Computed values

rhombohedral Hf1 Rh4 Sc2 Zn1 [R-3m, No. 166] by r2SCAN -> absorption of a small sphere in water (400 to 700 nm) 17 μm²/μm³, absorption of a small sphere in water (700 to 1350 nm) 5.6 μm²/μm³
calcium ferrite-type CaAl2O4 [Pnma] by r²SCAN+SOC -> valence spin splitting 0.00 meV, valence spin splitting coefficient α 0.00 eV Å, conduction spin splitting 0.00 meV, conduction spin splitting coefficient α 0.00 eV Å
tetragonal Hg2 Na3 [P4_2/mnm, No. 136] by r2SCAN -> shear modulus 8.7 GPa, Young's modulus 22.6 GPa, Poisson ratio 0.30, density 5.68 g/cm³, hydrostatic bulk modulus 18.7 GPa, universal anisotropy index 0.62; vs measured: density = 5.66 g/cm³ (Hg2 Na3 type, X-ray density from lattice parameters)
V2B [I4/mcm] by r2SCAN -> plasma frequency 4.08 eV, rms Fermi velocity 3.36 ×10⁵ m/s, resistivity times mean free path 10.3 ×10⁻¹⁶ Ω m², lowest plasma frequency 3.40 eV, highest plasma frequency 5.17 eV, resistivity times mean free path along best axis 6.56 ×10⁻¹⁶ Ω m²
hexagonal Ba1 Fe2 Ga9 [P6/mmm, No. 191] by r2SCAN -> electrons per atom (filled shells, Ga 4p) 2.1, band centre from the Fermi level (filled shells, Ga 4p) -3.72 eV
Ba6PTe2Br3 [C2/m] by r²SCAN+rVV10 -> electrons per atom (filled shells, Te 5p) 5.4, band centre from the Fermi level (filled shells, Te 5p) -3.57 eV, electrons per atom (filled shells, Br 4p) 5.8, band centre from the Fermi level (filled shells, Br 4p) -6.13 eV
orthorhombic Au2 Ca8 Rh3 [Cmmm, No. 65] by r2SCAN -> interband ε2 (0.5 eV) 60, interband ε2 (0.75 eV) 39, interband ε2 (1 eV) 33, interband ε2 (1.25 eV) 31, interband ε2 (1.5 eV) 25, interband ε2 (2 eV) 13
triclinic C12H10CuN6O3 [P-1, No. 2] by HSE06 -> sizes of the largest moments within atomic spheres (Cu) 0.70 μB
Ba2LuAuO6 [Fm-3m] by r2SCAN -> nearest neighbours (Au–O) 2.00 Å, nearest neighbours (Lu–O) 2.16 Å, nearest neighbours (Ba–O) 2.94 Å
monoclinic Bi1 S2 [C2/m, No. 12] by r²SCAN+SOC -> r2SCAN gap with the coupling 1.10 eV; vs measured: Bi1 S2 (monoclinic high-pressure phase, C2/m): band gap = 1.1 eV (powder, UV-Vis-NIR spectroscopy)
monoclinic Ca2 Cs3 Pa1 Te6 [C2/m, No. 12] by r²SCAN+rVV10 shifted to the HSE06 gap -> calculated onset above band gap 0.10 eV, onset of direct absorption at 10 per μm 2.70 eV, direct absorption at 589 nm 0.00 per μm, efficiency of an ideal solar cell 0.5 μm thick by direct absorption 11.7 %
orthorhombic Na2 O8 P1 W1 Y1 [Ibca, No. 73] by r2SCAN -> mean Bader basin volume (Na) 9.9 Å³, mean Bader basin volume (Y) 11.7 Å³, mean Bader basin volume (W) 11.8 Å³, mean Bader basin volume (P) 2.7 Å³, mean Bader basin volume (O) 17.5 Å³
monoclinic Co2 In4 Mg1 Zr4 [P2/m, No. 10] by r2SCAN -> formation energy -0.35 eV/atom
monoclinic Cu2 Hg1 S3 Si1 Te1 [Cm, No. 8] by r2SCAN -> bulk over shear modulus 2.57, longitudinal sound speed 4.30 km/s, transverse sound speed 2.17 km/s, mean sound speed 2.44 km/s, Debye temperature 262 K, minimum lattice thermal conductivity 0.63 W/(m K)
monoclinic Au4 Ga2 Mg3 [C2/m, No. 12] by r2SCAN -> field gradient Vzz (Ga) -3.27 ×10²¹ V/m², field gradient's asymmetry (Ga) 0.15, quadrupole coupling size (Ga) 13.5 MHz, highest NQR line (Ga) 6.79 MHz
monoclinic Ag2 F8 Ni3 [C2/m, No. 12] by r²SCAN+U -> elastic constant (C11) 90.4 GPa, elastic constant (C12) 47.2 GPa, elastic constant (C13) 58.5 GPa, elastic constant (C22) 102 GPa, elastic constant (C23) 53.5 GPa, elastic constant (C33) 103 GPa